Formula, Space group, Case, Method, net spin moment [μB per atom], experiment
tetragonal MnRu4Si3, "I4/mmm, tetragonal", -, PBEsol, 0.0, -
tetragonal Ni4Cu3, "I4/mmm, tetragonal", (001) in-plane biaxial strain of +0.75%, HSE06, 0.4, -
cubic VIr, "Pm-3m, cubic", -, vdW-DF-cx, 0.8, -
beta-O, R-3m, at 1 GPa, TPSSh, 1.0, -
monoclinic cupric molybdate (CuMoO4), "P2/c, monoclinic", -, PBEsol, 0.2, -
orthorhombic FeCo, "Pnma, orthorhombic", at the lattice parameters of TiCo, optB88-vdW, 2.2, unstrained Fe0.5Co0.5 (Pm-3m): saturation moment per atom = 2.42 μB (magnetization)
HfRuNi4, F-43m, -, PBEsol, 0.3, -
rhombohedral RuCo3Ag, "R3m, rhombohedral", -, PBEsol, 0.9, -